Simulation summary

Task: estimate the PBE result for Cs2RbBiF6 in #225.
Answer: cell volume per atom 24.9 Å^3/atom
In the lab, Cs2RbBiF6 (Fm-3m) shows a volume of 22.96 Å³/atom (diffraction).

Q: What does r²SCAN give for BaSn4 in #119?
A: The cell volume per atom is 36.6 Å^3/atom.

Task: estimate the r²SCAN+rVV10 result for CsPdF5 in #2.
Answer: calculated smallest direct gap 2.03 eV

Q: What does r²SCAN+rVV10 give for CsZnP in #194?
A: The calculated smallest direct gap is 1.12 eV.